Ti$_{2}$Au$_{2}$AlTl (P-4m2)
functional: DFT-HSE06
theoretical smallest direct gap: 0.836 eV
shear modulus (Hill average): 49.77 GPa
Young's modulus (Hill average): 131.7 GPa
elastic constant C11: 202.4 GPa
elastic constant C12: 70.15 GPa
elastic constant C13: 101.0 GPa

C$_{24}$H$_{18}$N$_{6}$ (P-1), at 1.5 GPa
functional: HSEsol
theoretical smallest direct gap: 0.519 eV

RbKLiP (P21/m)
functional: TPSSh
theoretical smallest direct gap: 1.682 eV

Cd6S5Se (R3m), at 0.5 GPa
functional: DFT-PBEsol
theoretical smallest direct gap: 0.666 eV

Cd5ZnSSe5 (P3m1)
functional: GLLB-SC
theoretical smallest direct gap: 1.419 eV

LaLuAl$_{2}$O$_{6}$ (P4/mmm)
functional: DFT-r2SCAN
theoretical smallest direct gap: 4.221 eV

BeO (P42/mnm)
functional: PBE0@PBE
theoretical smallest direct gap: 9.821 eV
lab value: BeO (P63mc): band gap = 10.4 eV

gallium niobate (C2/m)
functional: rMGGAC
theoretical smallest direct gap: 4.584 eV

C$_{26}$H$_{26}$Br$_{2}$N$_{2}$Te$_{3}$ (P-1)
functional: rVV10
theoretical smallest direct gap: 0.808 eV

Sr3Y2MoO9 (P-3m1), on the lattice of Ba3Y2MoO9
functional: DFT (LDA)
theoretical smallest direct gap: 1.960 eV

Ga$_{3}$AlAs$_{3}$Sb (R3m), -1.2% biaxial strain in the (0001) plane
functional: DFT-HSE06
theoretical smallest direct gap: 0.719 eV
energy relative to the unstrained cell: 3.718 meV/atom
mean in-plane stress, positive in tension: -1.993 GPa

C$_{40}$H$_{60}$N$_{2}$O$_{6}$ (P-1), at 1 GPa
functional: TM
theoretical smallest direct gap: 1.253 eV
lab value: C40H60N2O6 (P-1): optical gap = 1.91 eV (film, optical absorption)

C$_{5}$H$_{6}$N$_{2}$O$_{4}$ (P-1), at 3 GPa
functional: HSE06+D3
theoretical smallest direct gap: 4.870 eV

trigonal ordered Cs1.5Rb0.5KSb (P3m1, No. 156)
functional: HSEsol
theoretical smallest direct gap: 0.797 eV

SnGe$_{2}$SSe$_{2}$ (P3m1)
functional: optB88-vdW
theoretical smallest direct gap: 0.504 eV

C9H5N (P-1), at 1 GPa
functional: HSE06+D3(BJ)
theoretical smallest direct gap: 3.948 eV

KTlCl4 (I41/a), +4.5% biaxial strain in the (100) plane, other dimensions held
functional: HSE12
theoretical smallest direct gap: 4.301 eV

ordered Sn$_{0.75}$Si$_{0.25}$O$_{2}$ (I-42m)
functional: AM05
theoretical smallest direct gap: 1.566 eV

Ca$_{2}$PtNiO$_{6}$ (R-3)
functional: AM05
theoretical smallest direct gap: 0.331 eV

C$_{2}$N$_{2}$S$_{3}$ (Pnma)
functional: evGW0@r²SCAN
theoretical smallest direct gap: 5.702 eV

indium monosulfide (P6$_{3}$/mmc), at 4 GPa
functional: DD-r²SCANH
theoretical smallest direct gap: 2.168 eV
lab value: InS (β, orthorhombic) at ambient pressure: smallest direct gap = 2.58 eV

K8NaLi3Sb4 (Imm2)
functional: TPSS
theoretical smallest direct gap: 0.658 eV

C$_{17}$Fe$_{5}$PdO$_{16}$ (P-1)
functional: HSE06+D3
theoretical smallest direct gap: 2.492 eV

selenium (C2/c), at 4 GPa
functional: HSE06+D3(BJ)
theoretical smallest direct gap: 1.049 eV
lab value: Se (P3221) at ambient pressure: smallest direct gap = 1.95 eV (at an unstated temperature)

MgPb$_{3}$S$_{2}$Se$_{2}$ (R-3m)
functional: B1WC
theoretical smallest direct gap: 1.150 eV

monochlorosilane (Cmc2$_{1}$)
functional: HSE12
theoretical smallest direct gap: 7.352 eV

GaAl$_{6}$Sb$_{4}$As$_{3}$ (R3m)
functional: DFT-PBEsol
theoretical smallest direct gap: 0.248 eV

ilmenite-type CuVO$_{3}$ (R-3), +1.5% uniaxial strain along [0001]
functional: r²SCANh
theoretical smallest direct gap: 1.312 eV

Sn$_{7}$STe$_{6}$ (C2/m), on the lattice of Pb7STe6
functional: DFT-r2SCAN
theoretical smallest direct gap: 0.323 eV

BeCdGeO$_{4}$ (I-4)
functional: DFT-PBEsol
theoretical smallest direct gap: 2.652 eV

SnSb$_{2}$Te$_{4}$ (R-3m), at 3 GPa
functional: HSEsol
theoretical smallest direct gap: 0.167 eV

Lu$_{2}$CCl$_{2}$ (P-3m1), on the lattice of Sc2CCl2
functional: HSE06+D3(BJ)
theoretical smallest direct gap: 1.343 eV
hole mass (harmonic mean over directions): 0.863 m_e